Q: What does SevenNet-l3i5+D3(BJ) (machine-learned potential) give for tetragonal silicon disulfide (I-42d)?
A: The atomic volume is 21.3 Å3/atom.
Experimentally, it has a volume of 21.34 Å³/atom (diffraction).

Q: What does DFT (PBE) give for AgHgLi6 (P4/mmm)?
A: The atomic volume is 17.1 Å3/atom.

Q: What does DFT (PBE) give for NiAg2 (Fmmm)?
A: The atomic volume is 15.5 Å3/atom.

Q: What does DFT-LDA give for Mo3SeS5 (Cm)?
A: The atomic volume is 17.3 Å3/atom.